## α-wolfram
r2SCAN meta-GGA results
average volume per atom: 16 Å^3/atom
lab value: volume = 15.85 Å³/atom (diffraction)

## gamma-molybdenum monocarbide
BLYP results
average volume per atom: 11 Å^3/atom

## zinc blende iron monoxide
MACE-MPA-0 (machine-learned potential) results
remark: not the ground state
average volume per atom: 13 Å^3/atom
lab value: FeO (R-3m): volume = 10.05 Å³/atom (10 K, diffraction)

## fluorite titanium(IV) oxide
DFT-LDA results
average volume per atom: 9 Å^3/atom
lab value: TiO2 (P42/mnm): volume = 10.41 Å³/atom (diffraction)

## CoHfSi (F-43m), at 16 gigapascals
MACE-MPA-0 (machine-learned potential) results
average volume per atom: 15 Å^3/atom

## Cd2SnSiO6 (Fm-3m)
DFT (PBEsol) results
average volume per atom: 11 Å^3/atom

## δ3-molybdenum mononitride
r2SCAN meta-GGA results
average volume per atom: 10 Å^3/atom
lab value: volume = 10.01 Å³/atom (diffraction)

## GaInSSe (P-6m2), uniaxially strained by -1% along [1-100]
PBE+D3 results
average volume per atom: 26 Å^3/atom